Calculated properties

We ran DFT-PBEsol on CsPrCdTe3 [Cmcm] and found that its volume is 38 Å³ per atom. In experiments on CsPrCdTe3 (Cmcm), the volume is 38.59 Å³/atom (293 K, diffraction).
When LaYPo2 [P4/mmm] is calculated with HISS, the volume is 34 Å³ per atom.
We ran rVV10 on VTe2H [R3m] and found that its volume is 19 Å³ per atom.
When Lu3Sc3Al2N [Fmm2] is calculated with PET-OMAD-S (machine-learned potential), the volume is 20 Å³ per atom.
We ran DFT-PBEsol on VIrCuGa [F-43m] and found that its volume is 13 Å³ per atom.
When Ba2Sr3Pd [Immm] is calculated with SevenNet-0 (machine-learned potential), the volume is 51 Å³ per atom.
We ran DFT-PBEsol on Al5GaP2As4 [C2] and found that its volume is 17 Å³ per atom.
When FeNi5Pt [Imm2] is calculated with SevenNet-0 (machine-learned potential), the volume is 12 Å³ per atom.
When PtAg2Cu5 [Cm] is calculated with DFT-PBEsol, the volume is 13 Å³ per atom.
We ran DFT-r2SCAN on TaRh2Zn [I4/mmm] and found that its volume is 15 Å³ per atom.
When Hf6InGaN [F-43m] is calculated with DFT-PBEsol, the volume is 18 Å³ per atom.
When ScPS4 [P-1] is calculated with PET-OMat-S+D3(BJ) (machine-learned potential), the volume is 21 Å³ per atom.
When PbMn2Cl6 [P-31m] is calculated with PET-OMat-S (machine-learned potential), the volume is 26 Å³ per atom.
We ran DFT-HSE06 on RaTe [Fm-3m] and found that its volume is 47 Å³ per atom.
We ran r2SCAN+SOC on BaGa4 [I4/mmm] and found that its volume is 22 Å³ per atom. As measured, it has a volume of 22.48 Å³/atom (diffraction).
When CoPt7 [Fm-3m] is calculated with PET-OMat-S (machine-learned potential), the volume is 15 Å³ per atom.